DFT results

We ran DD-r2SCANH on Al3P3N8 (P4332, No. 212) and found that its calculated band gap is 4.97 eV.

We ran r2SCAN+U on ordered Cu2Ge0.25Si0.75O4 (C222, No. 21) and found that its calculated band gap is 2.38 eV.

In experiments on SrTe (Fm-3m), the smallest direct gap is 3.6 eV (optical spectroscopy). When SrTe (I-43m) is calculated with DFT-HSE06, the calculated band gap is 1.54 eV.

When TaO5N (P-1, No. 2) is calculated with r2SCAN+rVV10, the calculated band gap is 2.90 eV.

We ran DFT-r2SCAN on FeMnCeB6 (C2/m, No. 12) and found that its calculated band gap is 0.00 eV.

When Ga3AuO6 (P21/c, No. 14) is calculated with DFT-HSE06, the calculated band gap is 3.41 eV.

Measurements on MgO (Fm-3m) find a band gap of 8.0 eV (probably optical gap). We ran r2SCAN+rVV10 on h-MgO (P63/mmc) and found that its calculated band gap is 4.05 eV.

Experiment gives B2O3 (phase not stated) a band gap of 9.0 eV. When B2O3 (Cc) is calculated with DFT-HSE06, the calculated band gap is 8.69 eV.